GGA-PBEsol predicts that ScAg5Si (P4/mmm) (constrained to the ScPt5Si lattice) has a bulk resistivity at room temperature of 11.9 μΩ-cm.
r²SCAN gives Sc3Zn2Ga (P4/mmm) a bulk resistivity at room temperature of 32.2 μΩ-cm.
r²SCAN predicts that LaCuSb (P6_3/mmc) (remark: doubtful) has a bulk resistivity at room temperature of 138.9 μΩ-cm.
GGA-PBEsol gives NbNiGe (I4/mmm) a bulk resistivity at room temperature of 36.6 μΩ-cm.
r²SCAN gives TaWMoAs3 (R3) a bulk resistivity at room temperature of 22.1 μΩ-cm.
GGA-PBEsol predicts that VMoSi2 (Pmm2) (constrained to the TiMoSi2 lattice) has a bulk resistivity at room temperature of 20.9 μΩ-cm.
r²SCAN predicts that V3W5 (Im-3m) has a bulk resistivity at room temperature of 4.7 μΩ-cm.
r²SCAN predicts that LuCuGe (P63mc) (remark: doubtful) has a bulk resistivity at room temperature of 25.7 μΩ-cm.
GGA-PBEsol gives HfGe (Cmcm) a bulk resistivity at room temperature of 22.4 μΩ-cm. In experiments on HfGe (Pnma), the resistivity is 160 μΩ cm (polycrystal, 293 K, four-probe).
GGA-PBEsol predicts that Ti2Nb2VN5 (P3m1) has a bulk resistivity at room temperature of 36.1 μΩ-cm.
r²SCAN gives ScZrAl (P4/nmm) a bulk resistivity at room temperature of 44.3 μΩ-cm.
GGA-PBEsol predicts that W3VC2Si2 (P3m1) (on the lattice of W3TiC2Si2) has a bulk resistivity at room temperature of 75.4 μΩ-cm.
r²SCAN gives TiHfAu (P-3m1) (remark: doubtful) a bulk resistivity at room temperature of 114.3 μΩ-cm.
r²SCAN predicts that HfNb2Mo3 (Amm2) has a bulk resistivity at room temperature of 14.8 μΩ-cm.
GGA-PBEsol gives TiNbMoSi (P4mm) (constrained to the TiNbMoGa lattice) a bulk resistivity at room temperature of 38.1 μΩ-cm.
GGA-PBEsol gives Zr2AgIn (Pmmm) a bulk resistivity at room temperature of 20.7 μΩ-cm.
r²SCAN gives Pd2Si (dipalladium silicide) (P-62m) a bulk resistivity at room temperature of 21.9 μΩ-cm. Experimentally, it has a resistivity of 30 μΩ cm (single crystal, high-purity bulk).
GGA-PBEsol gives LaNi2P2 (I4/mmm) (-1% biaxial strain in the (001) plane) a bulk resistivity at room temperature of 23.1 μΩ-cm. In experiments on unstrained LaNi2P2 (I4/mmm), the resistivity is 152 μΩ cm (polycrystal, 300 K, four-probe ac).
r²SCAN gives TaCo2Cu (P4/mmm) a bulk resistivity at room temperature of 9.9 μΩ-cm.
r²SCAN gives Ti4HfRu (P4/mmm) a bulk resistivity at room temperature of 43.4 μΩ-cm.
r²SCAN gives TiZr2Zn3 (P4/mmm) (remark: doubtful) a bulk resistivity at room temperature of 31.2 μΩ-cm.
GGA-PBEsol predicts that Sc3ZnN (P63/m) (remark: doubtful) has a bulk resistivity at room temperature of 87.2 μΩ-cm.
r²SCAN predicts that TiMo2Nb3C3 (R3) has a bulk resistivity at room temperature of 34.8 μΩ-cm.
GGA-PBEsol gives Sc3NiCu2 (P4/mmm) (constrained to the Sc3NiZn2 lattice) a bulk resistivity at room temperature of 24.7 μΩ-cm.
GGA-PBEsol gives TiPtRhZn (I-4m2) a bulk resistivity at room temperature of 10.3 μΩ-cm.
GGA-PBEsol gives VTi3C4 (Cmmm) a bulk resistivity at room temperature of 21.9 μΩ-cm.
GGA-PBEsol gives Sr5Mg (P4/mmm) (constrained to the Ca5Mg lattice) (remark: doubtful) a bulk resistivity at room temperature of 78.2 μΩ-cm.
GGA-PBEsol gives YB2C2 (P4/mbm) a bulk resistivity at room temperature of 15.0 μΩ-cm.
GGA-PBEsol predicts that Zr3Mg (Pmmm) (constrained to the Zr3Zn lattice) has a bulk resistivity at room temperature of 47.7 μΩ-cm.
GGA-PBEsol gives Sc2CuSi2 (P4/mbm) a bulk resistivity at room temperature of 36.8 μΩ-cm.
r²SCAN predicts that RuIr2CuAl4 (P4mm) has a bulk resistivity at room temperature of 8.7 μΩ-cm.
GGA-PBEsol predicts that Sc3PdGa5 (P-62m) has a bulk resistivity at room temperature of 28.5 μΩ-cm.